Calculated properties

PET-OMat-S (machine-learned potential) predicts that triclinic Pt2 Se8 Sn1 Zr1 [P1] (remark: doubtful: it includes the strain energy of another functional's geometry) has a formation energy from the elements of -0.59 eV atom⁻¹.
GGA-PBEsol gives a sheet of In3GaTe4 (+1.5% uniaxial strain along a shortest lattice vector, other dimensions held) an electron affinity (EA) of 4.14 eV.
GGA-PBEsol gives NiTaNb2W4 [C2/m] (-3% biaxial strain in the (001) plane) a calculated Eg of 0.00 eV.
GGA-PBEsol gives rhombohedral Cs1 Dy1 Se2 [R3̄m] (keeping the DyTlSe₂ lattice) (remark: doubtful) a DOS within ~0.2 eV of EF of 1.493 states/eV per atom.
MACE-MPA-0 (machine-learned potential) predicts that orthorhombic Ga1 In3 P2 Sb2 [Amm2] has a Debye temperature ΘD from the average sound velocity of 220.9 K.
HSE predicts that tetragonal Ag1 Ba1 F1 Te1 [P4/nmm] (keeping the EuAgTeF lattice) has a calculated Eg of 2.44 eV.
GGA-PBEsol gives SrHOBr [P63mc] a mean atomic volume of 19.6 Å3/atom.
r²SCAN gives Y4Ta3NbO16 [C2] an orientationally averaged effective hole mass (harmonic average) of 1.862 m_0.
r²SCAN gives wurtzite CdO (relaxed from Cmc2_1) a calculated Eg of 0.16 eV. Measurements on CdO (Fm-3m) find an optical gap of 2.1 eV (mostly optical gaps, may exceed electronic gap).
HSE predicts that Ca3V2O8 [C2] has a calculated Eg of 5.08 eV. Measurements on Ca3V2O8 (R3c) find a band gap of 3.55 eV (powder, UV-vis diffuse reflectance).
GGA-PBEsol gives hexagonal C2 Si1 Ti1 [P6₃mc] (uniaxially strained by -0.75% along [112̄0]) an orientationally averaged effective hole mass (harmonic average) of 1.497 m_0.
r²SCAN+rVV10 gives cubic Mg1 O1 Zn3 [Pm3̄m] a formation energy from the elements of -0.12 eV atom⁻¹.
GGA-PBEsol predicts that monoclinic Al1 In1 P1 Sb1 [Pm] has a formation energy from the elements of -0.18 eV atom⁻¹.
OFR2 predicts that Rb2GeSe2O8 [R-3m] has an electron effective mass of 0.53 m_0.
HSE gives orthorhombic P2 Zn1 [Pna2₁] (at 10 GPa) an electron effective mass of 0.43 m_0.
r²SCAN predicts that trigonal Al6 As1 N5 [P31m] has a G_VRH of 104.5 GPa, a VRH Young's modulus of 261.2 GPa, an elastic stiffness constant C11 of 322.2 GPa, an elastic stiffness constant C12 of 115.6 GPa and an elastic stiffness constant C13 of 86.86 GPa.
GGA-PBEsol gives β-Ga₂O₃ [C2/m] an energy relative to the R3̄c phase of -8.70 meV per atom.
HSE03 predicts that orthorhombic Rh1 Ta5 [Cmmm] (uniaxially strained by +3% along [100]) has a calculated Eg of 0.00 eV.
PBEsol+D3(BJ) gives rhombohedral C1 Cl6 In4 O1 [R3m] (at 1 GPa) a calculated direct gap Eg,dir of 1.828 eV.
r²SCAN gives cubic Ca6 O7 S1 Ta1 [F4̄3m] a formation energy from the elements of -2.92 eV atom⁻¹.
MACE-MPA-0 (machine-learned potential) gives cubic As1 Cr3 [Pm3̄n] a longitudinal sound velocity vl (polycrystalline) of 6.696 km s⁻¹, a polycrystalline transverse sound velocity of 3.659 km s⁻¹ and a Debye temperature ΘD from the average sound velocity of 535.8 K.
rVV10 gives triclinic C₆H₅BrN₂ [P1̄] a mean atomic volume of 12.1 Å3/atom.
TPSS gives BN [P42/mnm] an electron effective mass of 0.42 m_0.
GGA-PBEsol gives monoclinic Cd4 O5 Sr1 [C2/m] a mean atomic volume of 13.7 Å3/atom.